At the Stillinger-Weber (force field) level, ordered Cd0.8Hg0.2Se (space group R3m, no. 160) shows a volume of 27.8 Å³ per atom.

At the r²SCAN level, Al5InSb6 (space group P3m1, no. 156) shows a volume of 30.4 Å³ per atom.

At the r²SCAN+SOC level, AgZnZr6 (space group Pm-3, no. 200) shows a volume of 21.0 Å³ per atom.

According to HSE, GaCuI4 (space group I-4, no. 82) (at 1.5 GPa) has a volume of 34.6 Å³ per atom. Experimentally, GaCuI4 (I-4) at ambient pressure has a volume of 35.91 Å³/atom (diffraction).

At the PET-MAD-S 1.6 (machine-learned potential) level, KFrCl2 (space group R-3m, no. 166) shows a volume of 38.3 Å³ per atom.

At the r²SCAN level, RbCl2F (space group P4/mmm, no. 123) (+0.5% uniaxial strain along [100]) shows a volume of 27.0 Å³ per atom.

At the r²SCAN level, bcc Pb shows a volume of 31.0 Å³ per atom. In experiments on Pb (Fm-3m), the volume is 30.32 Å³/atom (diffraction).

According to r²SCAN, Ag2MgSiSe4 (space group I-42m, no. 121) (-3% uniaxial strain along [001]) has a volume of 25.0 Å³ per atom.

At the mBEEF level, Be4SeTe3 (space group P-4m2) (at 4 GPa) shows a volume of 19.9 Å³ per atom.

At the GAM level, Sn4Ni3 (space group C2/m, no. 12) shows a volume of 18.3 Å³ per atom. When it is measured, the volume is 17.86 Å³/atom (diffraction).

At the HSE level, Ga2Ag2STe3 (space group C2, no. 5) (at 3 GPa) shows a volume of 26.8 Å³ per atom.

At the optB88-vdW level, HfTe (space group P-6m2, no. 187) shows a volume of 24.1 Å³ per atom.